Computed values

compound & space group & theory & volume per atom [Å³ per atom] & measured \\
\hline
CsCr$_3$O$_8$ & P-3m1 & PBE+U & 18.1 & CsCr3O8 (Pnma): volume = 15.12 Å³/atom (diffraction) \\